Calculated properties

Within PET-OMAD-S (machine-learned potential), tetragonal Si₅C₂Ge₃ (No. 119) is found to have a mean atomic volume of 16.1 Å³/atom. Within PBEsol, rhombohedral Ta₂LiNaO₆ (No. 146) is found to have a mean atomic volume of 11.3 Å³/atom. trigonal In₃P₂Sb (No. 156) was studied in PET-OMAD-S (machine-learned potential), where its mean atomic volume equals 28.2 Å³/atom. tetragonal Ni₆PtMn (No. 123) was studied in PBE, where its mean atomic volume equals 11.8 Å³/atom. monoclinic BaSeS (No. 9) was studied in PBE, where its mean atomic volume equals 32.0 Å³/atom. Within PET-MAD-S 1.6 (machine-learned potential), Au6AsPS6 (R3) is found to have a mean atomic volume of 22.1 Å³/atom. Within PBEsol, ZrScAg6 (P-6m2) is found to have a mean atomic volume of 17.9 Å³/atom. Within PBEsol, thortveitite-type dimagnesium diphosphate is found to have a mean atomic volume of 10.7 Å³/atom. In experiments on it, the volume is 10.69 Å³/atom (diffraction).